Simulation summary

At the HSE06 hybrid DFT level, a (100) slab of Co3Pd2Pt (space group C2/m) (slab thickness = 5.5 Å) (remark: doubtful: the cells may be in different spin or electronic states, so their differences needn't come from the stated change) shows a vacuum work function of 4.49 eV.

According to mBEEF, a substitutional iodine impurity at the sulfur site (I_S) in a sheet of BiInS (1 of 12 replaced) (remark: doubtful: it includes the strain energy of another functional's geometry) has a substitution energy E_sub of 1.27 eV.

At the SCAN level, a substitutional tin impurity at the silicon site (Sn_Si) in In2O6SiZn (space group R-3) (1 of 4 replaced) (remark: doubtful: it includes the strain energy of another functional's geometry) shows a substitution energy E_sub of 3.73 eV.

According to r2SCAN meta-GGA, a neutral vacancy on the strontium sublattice (V_Sr) in F2MnSr2Te2 (space group P-4m2) (supercell size: 28 atoms) has an average outward breathing displacement of the defect's nearest neighbours of 0.282 angstrom and a largest atomic shift in the host crystal of 0.284 angstrom.

According to DFT (PBEsol), Al2SeTe3Zn (space group P1) (remark: doubtful) has a harmonic mean of the directional hole effective masses of 0.303 m_e.

According to DFT (PBEsol), neutral interstitial tin (Sn_i) in Ba2O6SnZr (space group P4/mmm) (pure-element reservoirs, 30-atom supercell) has a defect formation enthalpy ΔHf of 8.42 eV.

At the DFT (PBEsol) level, GaIrMn2 (space group P4/mmm) (remark: not the ground state; doubtful: the average over energy may be far from the value at the Fermi level itself, and can even change the other way) shows a DOS within ~0.4 eV of EF of 0.873 states/eV per atom and a DOS spin polarization near EF of 6.90 %.

At the vdW-DF level, a (001) slab of potassium metatantalate (space group C2/c) (slab thickness = 10.5 Å) shows a conduction band minimum below the vacuum level of 2.23 eV.

According to r2SCAN+rVV10, a nanosheet of stannous sulfide (space group Cmc21) (2-layer) has a conduction band minimum below the vacuum level of 3.28 eV. Experiment gives SnS (Pnma) an electron affinity of 3.65 eV (single crystal, 300 K, XPS and IPES).

At the DFT (PBEsol) level, CuNi3Ru2W2 (space group Fmmm) shows an atomic volume of 12.5 Å³ per atom.

According to DFT (PBEsol), a (100) slab of CHf6N5 (space group C2/m) (slab thickness = 20.3 Å) has a DOS within ~0.2 eV of EF of 0.264 states/eV per atom.

According to HISS, a substitutional arsenic impurity at the oxygen site (As_O) (next to 2 Ni and 1 W) in wolframite nickel tungsten oxide (1 of 16 replaced) (remark: not the ground state) has a calculated largest spacing between adjacent energy levels near the Fermi level of 1.989 eV, a calculated energy gap between occupied and unoccupied states of 1.989 eV, a net magnetic moment of the simulation cell (spin only) of 7 μ_B and a max. atomic spin moment ms of 1.788 μ_B. Experimentally, NiWO4 (P2/c) has an optical gap of 3.0 eV (from a Tauc plot that assumes an indirect gap, at room temperature, by optical absorption, on a platelet of compacted powder).

At the DFT (PBEsol) level, a substitutional carbon impurity at the oxygen site (C_O) in rutile ruthenia (1 of 16 replaced) shows a DOS within ~0.4 eV of EF of 0.673 states/eV per atom.

According to DFT (PBEsol), Cu3Ga3S4O2 (space group P-1) has an average distance between S and its 4 nearest neighbours of 2.343 angstrom.

According to r2SCAN+rVV10, Ge2S3Sb4Te5 (space group Cm) has a lattice parameter a of 7.119 angstrom, a b-axis lattice constant of 4.110 angstrom and a lattice constant c of 26.90 angstrom.

At the HSE06 hybrid DFT level, a (010) slab of HfSi4Ti3 (space group Pmc21) (slab thickness = 10.1 Å) shows a vacuum work function of 4.00 eV.